Simulation summary

Task: estimate the HSE06 result for Ag2 Al1 (C2/m, No. 12) (remark: without LO-TO splitting).
Answer: top optical phonon 233 cm-1

Task: estimate the HSE06 result for Pd4Sn (Cmmm) (remark: without LO-TO splitting).
Answer: top optical phonon 214 cm-1

Q: What does PBEsol give for Ga1 Ir2 Sc1 (Fm$\bar{3}$m, No. 225) (-1% (110) biaxial strain) (remark: without LO-TO splitting)?
A: The top optical phonon is 299 cm-1.

Q: What does PBEsol give for Cd1 Ge1 S4 Zn1 (I$\bar{4}$, No. 82) (remark: without LO-TO splitting)?
A: The top optical phonon is 386 cm-1.

Task: estimate the HISS result for Ga1 Ru2 V1 (Fm$\bar{3}$m, No. 225) (remark: without LO-TO splitting).
Answer: top optical phonon 276 cm-1

Q: What does PET-OMAD-S (machine-learned potential) give for AgSn2 (Fm-3m) (-0.8% biaxial strain in the (111) plane) (remark: without LO-TO splitting)?
A: The top optical phonon is 118 cm-1.

Q: What does MACE-MPA-0 (machine-learned potential) give for YPd (Cmcm) (remark: without LO-TO splitting)?
A: The top optical phonon is 144 cm-1.

Q: What does WC give for Ga2 Ge1 Mg1 (P4/mmm, No. 123) (remark: without LO-TO splitting)?
A: The top optical phonon is 221 cm-1.

Q: What does r2SCAN give for Si4 Ti3 Zr1 (Cm, No. 8) (under uniaxial strain of -2% in the [100] direction) (remark: without LO-TO splitting)?
A: The top optical phonon is 469 cm-1.

Task: estimate the r2SCAN result for O4 Sn1 Zr1 (I$\bar{4}$m2, No. 119) (remark: without LO-TO splitting).
Answer: top optical phonon 708 cm-1

Q: What does r2SCAN give for As4 B4 Ga1 Sb1 (Imm2, No. 44) (remark: without LO-TO splitting)?
A: The top optical phonon is 672 cm-1.

When MgSiN2 (wurtzite-derived orthorhombic, Pna21) is measured, the highest zone-centre phonon is 1026 cm⁻¹ (powder, Raman).
Q: What does r2SCAN give for chalcopyrite MgSiN$_{2}$ (remark: without LO-TO splitting)?
A: The top optical phonon is 887 cm-1.

Task: estimate the PBEsol result for As4 Ga2 In3 Sb1 (R3m, No. 160) (P = 3 GPa) (remark: without LO-TO splitting).
Answer: top optical phonon 266 cm-1

Task: estimate the r2SCAN result for AgHg2GaTe4 (I-42m) (remark: without LO-TO splitting).
Answer: top optical phonon 192 cm-1

Task: estimate the PET-OMAD-S (machine-learned potential) result for Nb2 Ta1 V1 W2 (Cmmm, No. 65) (remark: without LO-TO splitting).
Answer: top optical phonon 217 cm-1

Task: estimate the r2SCAN result for Bi1 In1 Sb2 Te6 (Imm2, No. 44) (remark: without LO-TO splitting).
Answer: top optical phonon 137 cm-1